{"formula": "orthorhombic CoNi₃", "sg": "Cmmm", "xc": "DFT (PBEsol)", "net moment [μB per atom]": 0.91, "expt.": "CoNi3 (Fm-3m): saturation moment per atom = 0.9 μB (extrapolated to 0 K and infinite field, magnetic induction)"}
{"formula": "orthorhombic O₃SnZn", "sg": "Pnma", "case": "at the lattice parameters of CdSnO₃", "xc": "HSE06 hybrid DFT", "theoretical band gap [eV]": 2.62, "expt.": "unstrained O3SnZn (R-3): optical gap = 3.7 eV (at an unstated temperature, by optical absorption)"}
{"formula": "tetragonal HfO₄Ti", "sg": "I4̄m2", "case": "at a pressure of 5 GPa", "xc": "MS2", "theoretical band gap [eV]": 2.75, "expt.": "HfO4Ti (orthorhombic, Pbcn): optical gap = 3.42 eV (film, as deposited, indirect allowed transition, XPS Hf:Ti 0.48:0.52, optical absorption)"}
{"formula": "VTaNb2N4", "sg": "R-3m", "xc": "DFT-LDA", "remark": "doubtful: it includes the strain energy of another functional's geometry", "energy of formation [eV per atom]": -1.60}
{"formula": "rhombohedral CHfSiW", "sg": "R3m", "xc": "revTPSS", "volume [Å³ per atom]": 14.0}
{"formula": "monoclinic HfNbO₄", "sg": "Pc", "xc": "SevenNet-l3i5 (machine-learned potential)", "remark": "without LO-TO splitting", "top optical phonon [cm⁻¹]": 637}
{"formula": "bcc W", "xc": "r2SCAN meta-GGA", "bulk modulus [GPa]": 331, "expt.": "bulk modulus = 323.2 GPa (298 K, isothermal)"}
{"formula": "orthorhombic Fe₃Ni₅PdPt₃", "sg": "Pmmm", "xc": "EAM (force field)", "remark": "doubtful: it relaxed to a cell whose proportions differ from the given one's by over 8%", "shear modulus (Hill average) [GPa]": 48.06, "Young's modulus (Hill average) [GPa]": 132.2, "Poisson's ratio (Hill average)": 0.375, "longitudinal speed of sound in a polycrystal [km/s]": 4.276, "transverse speed of sound in a polycrystal [km/s]": 1.911, "elastic Debye temperature [K]": 279.4}